compound	space group	case	theory	remark	result	experiment
vacancy-ordered double perovskite rubidium hexabromostannate	Fm-3m, no. 225	+1.5% biaxial strain parallel to (001)	DFT-PBEsol	-	calculated smallest direct gap 1.119 eV	-
In3GaNSb3	R3m, no. 160	-	r²SCAN+D4	-	density of states within about 0.2 eV of the Fermi level 0.142 states/eV per atom	-
MnZnSn2O6	R3	-	DFT-r2SCAN	without LO-TO splitting	top optical phonon 620 cm⁻¹	-
Na2PdH6	Fm-3m, no. 225	uniaxial strain ∥ [001]: +3%, transverse dimensions constant	DFT-PBEsol	-	lowest optical phonon at the zone centre (negative if imaginary) 131.0 cm⁻¹; mean electronic relative permittivity 3.563; long-wavelength refractive index (mean over directions) 1.888; birefringence (extraordinary less ordinary index) -0.003	-
černýite (copper cadmium tin sulfide)	-	uniaxially strained by +3.6% along [100]	DFT (LDA)	-	volume 20.3 Å³ per atom	-
B8 magnesium oxide	-	-	DFT-r2SCAN	-	volume 9.5 Å³ per atom	MgO (Fm-3m): volume 9.34 Å³/atom (diffraction)
Ag2HSeI	P21/m	-	DFT-r2SCAN	-	volume 25.1 Å³ per atom	-
ordered Mg0.5Hg0.5SiAs2	I-4, no. 82	-	optPBE-vdW	-	volume 24.8 Å³ per atom	-